{"formula": "hexagonal PtY6Sb2", "sg": "P-62m", "xc": "r2SCAN+rVV10", "states at the Fermi level [per eV per atom]": 0.58}
{"formula": "hexagonal Ga3Pd2Y", "sg": "P6/mmm", "xc": "r²SCAN", "remark": "metallic, and in good metals electrons carry most of the heat", "bulk over shear modulus": 2.02, "longitudinal sound speed [km/s]": 5.01, "transverse sound speed [km/s]": 2.74, "mean sound speed [km/s]": 3.05, "Debye temperature [K]": 352, "minimum lattice thermal conductivity [W/(m K)]": 0.87}
{"formula": "monoclinic CdPb2SrCl8", "sg": "P2/m", "xc": "HSE06", "computed band gap [eV]": 4.23}
{"formula": "TaNbPtAu", "sg": "P4mm", "xc": "r²SCAN", "field gradient Vzz (Ta) [×10²¹ V/m²]": 6.33, "field gradient's asymmetry (Ta)": 0.00, "quadrupole coupling size (Ta) [MHz]": 486, "highest NQR line (Ta) [MHz]": 104, "field gradient Vzz (Nb) [×10²¹ V/m²]": 0.77, "field gradient's asymmetry (Nb)": 0.00}
{"formula": "La10In3Sn3", "sg": "P-62m", "xc": "r²SCAN", "mean Bader charge (La) [e]": 1.12, "mean Bader charge (In) [e]": -1.81, "mean Bader charge (Sn) [e]": -1.93}
{"formula": "monoclinic UPa2Na2Se6", "sg": "C2/m", "xc": "r2SCAN+rVV10", "field gradient Vzz (Na) [×10²¹ V/m²]": -0.105, "field gradient's asymmetry (Na)": 0.18, "quadrupole coupling size (Na) [MHz]": 0.265, "highest NQR line (Na) [MHz]": 0.133}
{"formula": "hexagonal Zn4Ir3", "sg": "P63/m", "xc": "r²SCAN", "mean Bader basin volume (Ir) [Å³]": 17.3, "mean Bader basin volume (Zn) [Å³]": 11.3}
{"formula": "monoclinic Ga2Pd8Ge", "sg": "C2/m", "xc": "r²SCAN", "unscreened plasma energy of free electrons [eV]": 4.05, "least unscreened plasma energy over polarisations [eV]": 3.70, "plasmonic quality −ε1/ε2 at 633 nm": 0.28, "sunlight absorbed by an opaque piece [%]": 39, "daylight through a 10 nm film [%]": 27, "width of hyperbolic range [eV]": 0.00}
{"formula": "cubic Sc4C3", "sg": "I-43d", "xc": "r²SCAN", "shear modulus [GPa]": 70.3, "Young's modulus [GPa]": 176, "Poisson ratio": 0.25, "density [g/cm³]": 3.84, "hydrostatic bulk modulus [GPa]": 118, "universal anisotropy index": 0.04, "expt.": "bulk modulus 157 GPa"}
{"formula": "hexagonal GaPtNb", "sg": "P-6m2", "xc": "r²SCAN", "resistivity times mean free path along worst axis [×10⁻¹⁶ Ω m²]": 19.4}
{"formula": "LaY2S3", "sg": "P-3m1", "xc": "r²SCAN", "mean Bader charge (La) [e]": 1.44, "mean Bader charge (Y) [e]": 1.78, "mean Bader charge (S) [e]": -1.66}
{"formula": "orthorhombic CuRh2Mg3", "sg": "Cmmm", "xc": "r²SCAN", "reflectance (450 nm) [%]": 53, "reflectance (550 nm) [%]": 61, "reflectance (633 nm) [%]": 63, "reflectance (650 nm) [%]": 64}
{"formula": "monoclinic ScNi2Na3O6", "sg": "C2/m", "xc": "r2SCAN+U", "electron effective mass [electron masses]": 3.60}
{"formula": "triclinic CuSnB2O6", "sg": "P-1", "xc": "r²SCAN", "hole mass (at 11° from the normal to the ac plane) [m_e]": 3.8, "hole mass (at 15° from [10−1]) [m_e]": 10, "hole mass (at 9° from [101]) [m_e]": 22}
{"formula": "tetragonal Ag4MgLa3", "sg": "P4/mmm", "xc": "r²SCAN", "permittivity at 633 nm (ε1)": -5.6, "permittivity at 633 nm (ε2)": 14}
{"formula": "C8H10O4", "sg": "P-1", "xc": "r2SCAN+rVV10", "formation energy [eV per atom]": -0.38}